Q: What does DFT-PBEsol give for BiNa2Rb (No. 63)?
A: The vt (polycrystal) is 1.128 km/s and the Debye temperature (elastic) is 109.3 K.

Q: What does DFT-r2SCAN give for WMoC (Pca21)?
A: The lattice constant a is 6.073 Å, the unit cell dimension b is 4.725 Å, the length of lattice vector c is 5.214 Å, the D_calc is 12.95 g/cm³, the average nearest-neighbor distance is 2.103 Å and the minimum first-shell distance around C is 2.103 Å.

Q: What does HSE06+D3 give for C4H4O2 (No. 4) (+2% biaxial strain in the (001) plane)?
A: The cell volume per atom is 10.4 A^3/atom.
Measurements on unstrained C4H4O2 (P21) find a volume of 10.77 Å³/atom (262 K, diffraction).

Task: estimate the PBEsol+DMFT result for Ag3FeC6N6 (No. 162).
Answer: calculated band gap Eg 0.00 eV

Task: estimate the r2SCAN+D3(BJ) result for C17H13F3O5S (P-1) (at 0.5 GPa).
Answer: lowest ω_opt(Γ) (< 0 if imaginary) 32.17 1/cm

Q: What does DFT-r2SCAN give for Al2Cu12MgLi (No. 44) (-0.8% biaxial strain in the (010) plane)?
A: The cell volume per atom is 12.0 A^3/atom.

Q: What does DFT (LDA) give for ZnRh4Zr2Ti (No. 166)?
A: The density of states within about 0.2 eV of the Fermi energy is 0.931 states/eV per atom.

Task: estimate the DFT-r2SCAN result for ordered Sr2.5Ca0.5Li2 (No. 123) (on the lattice of Sr5CaMg4).
Answer: density of states within about 0.2 eV of the Fermi energy 0.983 states/eV per atom

Q: What does DFT-HSE06 give for HgPd2MgSr (No. 119)?
A: The calculated band gap Eg is 0.00 eV.

Task: estimate the DFT-r2SCAN result for ordered AcSc2O4I0.5Br0.5 (No. 139).
Answer: reciprocal of the direction-averaged inverse hole effective mass 1.565 mₑ

Task: estimate the SevenNet-0 (machine-learned potential) result for LaRhZn (P-62m).
Answer: cell volume per atom 21.1 A^3/atom

Task: estimate the DFT-r2SCAN result for ZrScP2 (No. 123).
Answer: lattice constant a 3.752 Å, length of lattice vector c 5.284 Å, D_calc 4.422 g/cm³ and average nearest-neighbor distance 2.642 Å

Q: What does DFT-HSE06 give for PtPdCo4 (No. 8)?
A: The magnetic moment per atom is 1.41 Bohr magnetons per atom.

Task: estimate the DFT-r2SCAN result for Al5Ti4Rh (No. 123).
Answer: elastic stiffness coefficient c33 174.6 GPa, elastic stiffness coefficient c44 122.9 GPa, Hill-averaged Poisson ratio 0.249, longitudinal sound velocity vl (polycrystalline) 7.187 km/s, vt (polycrystal) 4.156 km/s and Debye temperature (elastic) 549.8 K

Q: What does DFT-r2SCAN give for TiIn2F6 (No. 12)?
A: The average electron effective mass is 1.89 mₑ.

Q: What does DFT-HSE06 give for PtSnNbTe6 (No. 146)?
A: The calculated band gap Eg is 0.00 eV.